type-a KCuF3: theory against experiment

Volume: measured: 13.49 Å³/atom (diffraction); 13.48 Å³/atom (diffraction) | calculated: vdW-DF-cx 13 Å³/atom; r2SCAN+rVV10 13.01 Å³/atom; r²SCAN 13.27 Å³/atom; r2SCAN-L 13.35 Å³/atom; PBE0 13.81 Å³/atom; GGA-PBE 14.22 Å³/atom; LDA 12.04 Å³/atom; HSEsol 13.15 Å³/atom; optB86b-vdW 13.35 Å³/atom; HSE06+D3 13.28 Å³/atom; optB88-vdW 13.44 Å³/atom; BLYP 14.76 Å³/atom; HSE 13.85 Å³/atom; GGA-PBEsol 13.07 Å³/atom
Lattice constant a: measured: 5.855 Å (tetragonal perovskite, 295 K); 5.828 Å (tetragonal distorted perovskite, 78 K) | calculated: r2SCANh 5.831 Å; r²SCAN 5.828 Å; HSE 5.943 Å; AM05 5.87 Å; HSE06+D3 5.835 Å; r2SCAN+D4 5.807 Å; RPBE 6.298 Å; B3LYP 6.003 Å; r2SCAN+U 5.825 Å; PBE0 5.936 Å; revPBE 6.234 Å; rVV10 5.849 Å; GGA-PBE 5.993 Å; GGA-PBEsol 5.776 Å
Lattice constant c: measured: 7.849 Å; 7.846 Å (tetragonal perovskite, 295 K); 7.852 Å (tetragonal distorted perovskite, X-ray diffraction); 7.85 Å (tetragonal distorted perovskite, 298 K, larger tetragonal cell, X-ray powder diffraction) | calculated: rVV10 7.952 Å; r²SCAN 7.812 Å; optB88-vdW 7.907 Å; B3LYP 7.879 Å; vdW-DF2 8.047 Å; revPBE+D3 7.946 Å; HSE 7.841 Å; vdW-DF-cx 8.039 Å; GGA-PBEsol 7.835 Å; r2SCAN+D4 7.803 Å; RPBE 8.005 Å; revPBE 7.98 Å; HSEsol 7.744 Å; PBE0 7.837 Å